Simulation summary

According to PBEsol, Sc3GaBAlN6 (Cm) has an effective mass of electrons of 0.67 m_e.
According to PBEsol, GaCl2 (Pnna) has a computed minimum vertical band gap of 3.414 eV.
At the EAM (force field) level, Fe$_{2}$CoPd (P4/mmm, no. 123) shows a min. optical phonon freq. at Γ (imag. as negative) of 127.6 1/cm.
At the optB88-vdW level, Ga substituting for Zn in Hg3Zn3Se3Te2S (P31m) (1 in 9) (remark: doubtful: it includes the strain energy of another functional's geometry) shows a substitutional energy of 0.71 eV.
At the PBE level, the (11$\bar{2}$0) surface plane of SnPb$_{3}$C$_{2}$Ge$_{2}$ (P3m1, no. 156) (4.1 Å film) shows an E$_{vac}$ − E$_{CBM}$ of 4.04 eV.
At the PET-OMat-S (machine-learned potential) level, Si$_{2}$GeN$_{4}$ (P1, no. 1) shows an enthalpy of mixing ΔH$_{mix}$ from the P31c end members Ge$_{3}$N$_{4}$ and Si$_{3}$N$_{4}$ of 5.262 meV atom⁻¹.
According to PBE0, substitutional Nb on the W site in WMoSe$_{3}$Te (P3m1, no. 156) (1 in 4) has a computed largest eigenvalue gap in the neighborhood of the Fermi level of 0.507 eV and a computed electronic gap between occupied and empty levels of 0.000 eV.
At the HSE06@PBE level, the (11$\bar{2}$0) surface plane of ordered Ga$_{0.25}$Al$_{0.75}$N (P3m1, no. 156) (7.9 Å film) shows an E$_{vac}$ − E$_{CBM}$ of 2.97 eV.
At the MACE-MPA-0+D3(BJ) (machine-learned potential) level, substitutional Sb on the Sn site in 2H-tin(IV) sulfide (P$\bar{3}$m1, no. 164) (under -2.4% of biaxial strain in the (0001) plane, 1 in 9) shows a substitutional energy of 0.95 eV.
At the PBEsol level, Ti2HfCN2 (Immm) shows a D(E) averaged from about 0.2 eV below to about 0.2 eV above E$_{F}$ of 0.332 states/eV per atom.
According to PBE, the (100) surface plane of HInO$_{2}$ (Pmn2$_{1}$, no. 31) (6.6 Å film) has a computed minimum vertical band gap of 1.876 eV. In experiments on HInO2 (Pmn21), the optical gap is 3.7 eV (at an unstated temperature, by diffuse reflectance, on a powder).
According to PET-OMat-S (machine-learned potential), MoSiC$_{2}$ (R3m, no. 160) has a min. optical phonon freq. at Γ (imag. as negative) of 141.8 1/cm.